Simulation summary

Q: What does PET-OMat-S (machine-learned potential) give for PdPt5GeSi5 [Pm]?
A: The atomic volume is 15.2 Å^3/atom.

Q: What does PET-OMat-S (machine-learned potential) give for Co₆TiGe₃Si₃ [P6̄m2]?
A: The atomic volume is 12.3 Å^3/atom.

Task: estimate the rev-vdW-DF2 result for CrPI [P6̄m2].
Answer: atomic volume 24.1 Å^3/atom

Task: estimate the vdW-DF-C09 result for Ir7Pt [Cmmm] (+1.2% biaxial strain in the (010) plane).
Answer: atomic volume 14.5 Å^3/atom

Q: What does PET-MAD-S 1.6 (machine-learned potential) give for CaCd₂Sb₂ (calcium cadmium antimonide) [P3̄m1]?
A: The atomic volume is 28.9 Å^3/atom.
Experimentally, it has a volume of 28.44 Å³/atom (diffraction).

Task: estimate the SevenNet-0 (machine-learned potential) result for Mg₂SrCO [P3m1] (-2.4% biaxial strain in the (10-10) plane).
Answer: atomic volume 15.5 Å^3/atom

Task: estimate the PET-OMAD-S (machine-learned potential) result for the Zn-Al compound ZnAl₂ [P3̄m1] (-1% biaxial strain in the (0001) plane).
Answer: atomic volume 15.4 Å^3/atom

Q: What does DFT (PBE) give for the Pt-Ni-Al compound PtNi₃Al₄ [P4/mmm] (+2.4% biaxial strain in the (001) plane)?
A: The atomic volume is 12.9 Å^3/atom.

Q: What does DFT (PBEsol) give for Ga₄N₃P [P3m1]?
A: The atomic volume is 13.3 Å^3/atom.

Q: What does DFT (PBEsol) give for chalcopyrite InGaP2 [I-42d] (+3% biaxial strain in the (001) plane)?
A: The atomic volume is 23.2 Å^3/atom.

Task: estimate the PET-MAD-S 1.6 (machine-learned potential) result for RbBr₃ (rubidium bromide) [I4/mmm].
Answer: atomic volume 34.9 Å^3/atom

Q: What does DFT (PBE) give for TiHfSrBaO₆ [Pmmm]?
A: The atomic volume is 13.5 Å^3/atom.

Task: estimate the r2SCAN meta-GGA result for HfZrVN₃ (hafnium zirconium vanadium nitride) [P3m1] (-2.4% biaxial strain in the (0001) plane) (remark: doubtful).
Answer: atomic volume 10.5 Å^3/atom

Task: estimate the SevenNet-0 (machine-learned potential) result for B2 AuLu [Pm3̄m] (+3% biaxial strain in the (001) plane).
Answer: atomic volume 22.4 Å^3/atom
Experimentally, unstrained AuLu (Pm-3m) has a volume of 21.35 Å³/atom (diffraction).

Task: estimate the DFT (PBEsol) result for LiTlZn₂H₆ (lithium thallium zinc hydride) [P4/mmm] (at 5 GPa).
Answer: atomic volume 9.4 Å^3/atom

Task: estimate the DFT (PBE) result for Pt3NiGe2Si2 [Pm].
Answer: atomic volume 15.5 Å^3/atom

Task: estimate the PET-OMAD-S (machine-learned potential) result for MgGa2P2 [P63/mmc].
Answer: atomic volume 19.0 Å^3/atom

Task: estimate the PBE+D3(BJ) result for Ga₆SeS₅ [Cm].
Answer: atomic volume 22.3 Å^3/atom

Q: What does SevenNet-0 (machine-learned potential) give for ordered Mg₀.₆₂₅Cd₀.₃₇₅S [P4̄] (+1% uniaxial strain along [100])?
A: The atomic volume is 24.3 Å^3/atom.

Task: estimate the DFT (PBEsol) result for La₃FeAl₂O₉ (lanthanum iron aluminum oxide) [P4/mmm] (-1% biaxial strain in the (001) plane).
Answer: atomic volume 10.7 Å^3/atom

Task: estimate the PET-OMAD-S (machine-learned potential) result for Ga4Al2P5As [Pmm2].
Answer: atomic volume 20.6 Å^3/atom

Q: What does DFT (PBE) give for AlIn₂GaO₆ (aluminum indium gallium oxide) [R3]?
A: The atomic volume is 11.2 Å^3/atom.

Q: What does PBE+D3(BJ) give for Hf3V2S2Se8 [P3m1]?
A: The atomic volume is 21.6 Å^3/atom.

Task: estimate the DFT (PBEsol) result for Al2NP [P3m1] (-2% biaxial strain in the (0001) plane).
Answer: atomic volume 14.5 Å^3/atom